Calculated properties

rock salt CSc (space group Fm-3m), (001) face, 18.5 Å film
functional: BLYP
electronic density of states near the Fermi level (within about 0.2 eV): 0.770 states/eV per atom

Cu2InO4Sc (space group P-3m1), neutral O-site vacancy (site 2 of 2), 32-atom cell, from the pure elements
functional: SevenNet-l3i5 (machine-learned potential)
formation energy E_f: 3.96 eV

GaInMgO4 (space group R3m), (11-20) face, 6.7 Å film
functional: DFT-r2SCAN
surface formation energy: 1.32 J/m²

3R-MoS2 (space group R3m), sheet, 1 layer
functional: DFT (LDA)
cleaving energy: 0.21 J/m²

Ba2Ge5Sn (space group Amm2)
functional: PET-OMAD-S (machine-learned potential)
transverse elastic wave velocity in the polycrystal: 1.818 km s⁻¹
elastic Debye temperature θ_D: 203.9 K

1T-PtSe2 (space group P-3m1), sheet, 1 layer
functional: DFT-r2SCAN
IP: 5.96 eV

willemite-II N4Si3
functional: DFT-PBE
calculated widest band gap in the vicinity of the Fermi level: 4.045 eV
calculated highest occupied to lowest unoccupied eigenvalue gap: 4.045 eV
observed: N4Si3 (cubic spinel, Fd-3m): band gap = 4.8 eV (powder, soft X-ray absorption and emission spectroscopy)

AlCu12NiTi2 (space group Fmm2)
functional: DFT (LDA)
remark: doubtful: it includes the strain energy of another functional's geometry
mixing enthalpy with respect to Pmm2 TiCu6Al and Pmm2 TiCu6Ni: 0.311 meV per atom